DFT results

CdSnO2 (space group P21/m) was studied in PBE+D3(BJ), where its effective mass of electrons equals 0.42 m0. Within DFT (PBE), a sheet of BiSb3Se4Te2 is found to have a calculated Eg of 0.81 eV. Within DFT (PBE), ceria (CeO2) (space group Fm-3m) is found to have a B0 of 172 GPa. When it is measured, the bulk modulus is 220 GPa (powder, high-pressure synchrotron X-ray diffraction). Ti5SnN6 (space group C2/m) (+1.5% biaxial strain in the (001) plane) was studied in DFT (PBE), where its average DOS within approximately ±0.4 eV of the Fermi level equals 0.495 states/eV per atom, its E_strain equals 6.730 meV atom⁻¹ and its average in-plane normal stress (+ tensile, − compressive) equals 6.720 GPa. Within EAM (force field), A15 Ta3Au (space group Pm-3n) (+1.5% biaxial strain in the (001) plane, other dimensions held) is found to have an E_strain of 10.84 meV atom⁻¹ and an average in-plane normal stress (+ tensile, − compressive) of 5.987 GPa. Within r2SCAN meta-GGA, orthorhombic ordered Ge0.5Si0.5O2 (space group Pmn21, No. 31) is found to have a calculated Eg of 3.27 eV. CrB-type CuZr was studied in DFT (PBEsol) (remark: doubtful), where its average vF equals 2.447 10⁵ m/s. Pb3HfNb2O9 (space group Cmmm) (-1% biaxial strain in the (001) plane) was studied in DFT (PBEsol), where its a-axis lattice constant equals 5.709 Å, its unit-cell parameter b equals 16.99 Å, its unit cell dimension c equals 4.085 Å, its D_calc equals 9.469 g/cm3, its ⟨dNN⟩ equals 2.170 Å and its shortest Pb nearest-neighbour distance equals 2.789 Å.